Simulation summary

Within the RPA on the bulk modulus (on r²SCAN's orbitals), Hf3ZrC2 in R-3m is found to have a bulk modulus by the RPA of 154 GPa.
Within the RPA on the bulk modulus (on r²SCAN's orbitals), Ti3MoB4 in Amm2 is found to have a bulk modulus by the RPA of 240 GPa.
delafossite YCuO2 in R-3m was studied in the RPA on the bulk modulus (on r²SCAN's orbitals), where its bulk modulus by the RPA equals 122.6 GPa.
Nb3P2 in P4/m was studied in the RPA on the bulk modulus (on r²SCAN's orbitals), where its bulk modulus by the RPA equals 198 GPa.
Within the RPA on the bulk modulus (on r²SCAN's orbitals), ZnAl2S4 in Fd-3m is found to have a bulk modulus by the RPA of 97 GPa.
Within the RPA on the bulk modulus (on r²SCAN's orbitals), β-NaFeO2-type MgSiN2 is found to have a bulk modulus by the RPA of 185 GPa. When it is measured, the bulk modulus is 184 GPa (powder).
Ba2(O2)F2 in C2/m was studied in the RPA on the bulk modulus (on r²SCAN's orbitals), where its bulk modulus by the RPA equals 69 GPa.
alpha-B6O was studied in the RPA on the bulk modulus (on r²SCAN's orbitals), where its bulk modulus by the RPA equals 231.4 GPa. In experiments on B6O (R-3m), the bulk modulus is 230 GPa (polycrystal).
ScZr3N4 in Pm-3m was studied in the RPA on the bulk modulus (on r²SCAN's orbitals), where its bulk modulus by the RPA equals 253 GPa.
Within the RPA on the bulk modulus (on r²SCAN's orbitals), ThWB4 in Cmmm is found to have a bulk modulus by the RPA of 246 GPa.
rock-salt HfN was studied in the RPA on the bulk modulus (on r²SCAN's orbitals), where its bulk modulus by the RPA equals 292 GPa. Experiment gives it a bulk modulus of 306 GPa (rock salt, from single-crystal elastic constants).
Within the RPA on the bulk modulus (on r²SCAN's orbitals), TaMo2 in I4/mmm is found to have a bulk modulus by the RPA of 250 GPa.
Within the RPA on the bulk modulus (on r²SCAN's orbitals), YNi2In in Pmma is found to have a bulk modulus by the RPA of 95.5 GPa.
SnTaS2 in P63/mmc was studied in the RPA on the bulk modulus (on r²SCAN's orbitals), where its bulk modulus by the RPA equals 84.1 GPa.
Within the RPA on the bulk modulus (on r²SCAN's orbitals), NaCl-type SrTe is found to have a bulk modulus by the RPA of 37 GPa. Experiment gives SrTe (Fm-3m) a bulk modulus of 40 GPa.
Within the RPA on the bulk modulus (on r²SCAN's orbitals), Ni4Au2Si7 in P-4m2 is found to have a bulk modulus by the RPA of 128 GPa.
La2Ni3P4 in P-4m2 was studied in the RPA on the bulk modulus (on r²SCAN's orbitals), where its bulk modulus by the RPA equals 131 GPa.
Within the RPA on the bulk modulus (on r²SCAN's orbitals), Nb3GaSi in Cmmm is found to have a bulk modulus by the RPA of 189 GPa.
SrCu6As4 in I4/mmm was studied in the RPA on the bulk modulus (on r²SCAN's orbitals), where its bulk modulus by the RPA equals 91.4 GPa.
Within the RPA on the bulk modulus (on r²SCAN's orbitals), Sc5CS4 in I4/m is found to have a bulk modulus by the RPA of 106.9 GPa.
Y4ZrN5 in I4/m was studied in the RPA on the bulk modulus (on r²SCAN's orbitals), where its bulk modulus by the RPA equals 189 GPa.
Ti2CN in R-3m was studied in the RPA on the bulk modulus (on r²SCAN's orbitals), where its bulk modulus by the RPA equals 275 GPa.
Within the RPA on the bulk modulus (on r²SCAN's orbitals), La2NiCu3 in Pmm2 is found to have a bulk modulus by the RPA of 75 GPa.
Sc2NCl in R-3m was studied in the RPA on the bulk modulus (on r²SCAN's orbitals), where its bulk modulus by the RPA equals 100.5 GPa.